RuO2 (100) surface [P42/mnm], rutile-type structure, 17.9 Å slab, relaxed in the 1×1 cell, cut between atomic planes 0.50 Å apart, with O outermost on both sides by r2SCAN -> workfunction 5.8 eV [observed: RuO2 (tetragonal, P42/mnm): work function = 5.2 eV]
Al(111) with 1/4 ML of substitutional Mo in the topmost layer by PBEsol (remark: the added element's arrangement is assumed) -> workfunction 4.2 eV
NiSi2, (597) surface, fluorite structure, unreconstructed, terrace ending in a whole Si-Ni-Si layer, vicinal to (111), third lowest-energy edge termination in PBEsol at midway chemical potentials, whose least coordinated atom is Ni with 4 neighbours, with 1 fewer Si atom per period than the crystal and its terraces would have by r2SCAN+rVV10 on rescaled PBEsol geometries (remark: not checked against measurements) -> workfunction 4.7 eV
MoSi2 [I4/mmm], decohesion at a (001) layer of tin atoms substituting for silicon, C11b structure, 2.44 Sn per nm² or 1 per 4 primitive cells of the plane, neutral cell, cut between atomic planes 1.33 Å apart, with Si outermost on both sides, with Sn on the relaxed surface after cleaving by r2SCAN -> workfunction (of the face with Sn) 4.5 eV
W (533) surface [Im-3m], unreconstructed, vicinal to (211) by PBEsol (remark: not checked against measurements) -> workfunction 4.3 eV [observed: W (Im-3m): work function = 4.55 eV (experimental value from the review of Kawano)]
CoAl [Pm-3m], (211) surface, 16.1 Å slab, relaxed in the 1×1 cell, cut between atomic planes 1.15 Å apart, with Co and Al outermost on both sides by r2SCAN -> workfunction 4.5 eV